Simulation summary

1. W4Se7Te (Cm), +0.8% uniaxial strain along [010]: PBE+D3(BJ) theoretical direct band gap 1.128 eV
2. Ga4SiO8 (C2/m): RPBE theoretical direct band gap 2.801 eV
3. AlKO₂ (Fd-3m): GW (G0W0 from PBE) theoretical direct band gap 5.277 eV
4. SnZrSi₈C₁₀ (R3m): GFN1-xTB (tight binding) theoretical direct band gap 1.072 eV
5. BaCdAsF (P4/nmm), +3% uniaxial strain along [001], other dimensions held: PBEsol theoretical direct band gap 0.988 eV
6. Mg3SSe2 (Imm2): PBE theoretical direct band gap 2.789 eV
7. SnS₂ (I4/m): LDA theoretical direct band gap 0.184 eV; vs experiment: SnS2 (CdI2 type (C6), P-3m1): smallest direct gap = 2.88 eV (direct transition, optical absorption)
8. chloromagnesite (MgCl₂), +2.4% equibiaxial strain in (0001), other strain components zero: PBE+D3(BJ) theoretical direct band gap 5.283 eV; vs experiment: unstrained MgCl2 (R-3m): band gap = 7.5 eV (estimated from Cl K X-ray emission and absorption spectra)
9. rutile GeO2 (P42/mnm), -1% biaxial strain in the (100) plane: MS2 theoretical direct band gap 1.675 eV; vs experiment: unstrained GeO2 (rutile, P42/mnm): band gap = 4.68 eV
10. OsGe (P2₁3), biaxially strained by +0.8% in the (111) plane: HSE06@PBE theoretical direct band gap 0.836 eV
11. Hf₂GeSiO₈ (I-4m2): PBEsol theoretical direct band gap 4.656 eV
12. ordered Ta₁.₅Nb₀.₅O₅ (Pm), +1% [001] uniaxial strain: HSE06@PBE theoretical direct band gap 4.346 eV
13. Al₂GaPAs₂ (P3m1): HSEsol theoretical direct band gap 2.230 eV
14. TaScSr₂O₆ (P4/mmm), [110]–[001] shear strain: +1.8%: PBE theoretical direct band gap 1.607 eV
15. Ba₃BPO₃ (P6₃/mmc), biaxially strained by -1% in the (0001) plane: HSE06@PBE theoretical direct band gap 2.556 eV
16. Mg₂RbCsCl₆ (P-6m2), biaxially strained by -2% in the (0001) plane: PBE0@PBE theoretical direct band gap 7.180 eV
17. MoSeTe (P3m1), biaxially strained by -1.5% in the (0001) plane: PBE0@PBE theoretical direct band gap 1.798 eV
18. GaSc₂YN₄ (C2/m), -2.4% [001] uniaxial strain: PBE theoretical direct band gap 0.324 eV
19. Au₂NaKRb₄O₂ (P4/mmm), biaxially strained by -3% in the (001) plane: PBEsol theoretical direct band gap 0.260 eV
20. defect chalcopyrite HgIn2Te4 (I-4): HSE06@PBE theoretical direct band gap 1.144 eV; vs experiment: band gap = 0.86 eV (defect chalcopyrite (uncertain), 298 K)
21. GeSiC2 (P-6m2): r²SCAN+rVV10 theoretical direct band gap 1.857 eV
22. Sn3S2Se4 (P-3m1): PBE+D3(BJ) theoretical direct band gap 0.904 eV
23. ordered Sb₂S₁.₅Se₁.₅ (P2₁/m), biaxially strained by -1% in the (001) plane: HSE06 theoretical direct band gap 1.562 eV; vs experiment: Sb2S1.5Se1.5 (alloy, Pnma): band gap = 1.33 eV (nanostructure, optical absorption)
24. GaIn₂As₃ (Imm2), keeping the In₂GaP₃ lattice: PBE theoretical direct band gap 0.446 eV
25. MgCdZn2Te4 (Pm): PBE theoretical direct band gap 1.287 eV
26. AlIn₂P₃ (P3m1): GW (G0W0 from PBE) theoretical direct band gap 1.690 eV
27. W3MoO12 (I4mm), at 6 GPa: PBE theoretical direct band gap 0.461 eV
28. ZnHg₂CdS₄ (Cm), [010]–[100] shear strain: +3%: PBEsol theoretical direct band gap 0.221 eV
29. AlInO₃ (R3m): PBE theoretical direct band gap 1.395 eV
30. ordered Ge₀.₂₅Si₀.₇₅O₂ (C2/m), +1% equibiaxial strain in (100), other strain components zero: PBEsol theoretical direct band gap 3.555 eV
31. ordered Sn₀.₅Ge₀.₅O₂ (Cmmm), +1.2% [010] uniaxial strain: GW (G0W0 from PBE) theoretical direct band gap 2.615 eV
32. In2BN3 (P63mc): BLYP theoretical direct band gap 0.189 eV